We ran LDA+U on YAg2In (Fm-3m) and found that its volume is 19.6 Å³ per atom. Measurements on it find a volume of 20.66 Å³/atom (diffraction).

When Sc2PBi (P63/mmc) (at 1.5 GPa) is calculated with SevenNet-0 (machine-learned potential), the lowest optical phonon at the zone centre (negative if imaginary) is 47.75 cm⁻¹.

When tetragonal HfSc₃Ta₄Ga₄ (I4mm) (uniaxially strained by -4.5% along [100], zero transverse strain) is calculated with r²SCAN+D3(BJ)-ATM, the density of states within about 0.4 eV of the Fermi level is 0.668 states/eV per atom, the energy relative to the unstrained cell is 37.05 meV/atom and the uniaxial stress, positive in tension is -14.50 GPa.

When BaAl2Se2Te2 (Cccm) (+2% uniaxial strain along [100]) is calculated with LDA, the computed smallest direct gap is 2.387 eV.

We ran PBEsol on orthorhombic La₄Cu₂LiZnSi₄ (Imm2) (remark: doubtful: the cell and its end members may not have kept one structure) and found that its energy of mixing from La2CuZnSi2 and La2CuLiSi2 in the P-6m2 structure is 0.707 meV/atom.

We ran MS-PBEl on CaMgO2 (Pmmn) and found that its volume is 12.0 Å³ per atom.

When monoclinic Ba₃Zn₂Sb₄ (C2/m) is calculated with PBEsol+D3(BJ) (remark: doubtful: it includes the strain energy of another functional's geometry), the formation energy is -0.73 eV per atom.

We ran PET-MAD-S 1.6 (machine-learned potential) on hexagonal Ca₃NSb (P6₃/mmc) and found that its lowest optical phonon at the zone centre (negative if imaginary) is 59.54 cm⁻¹.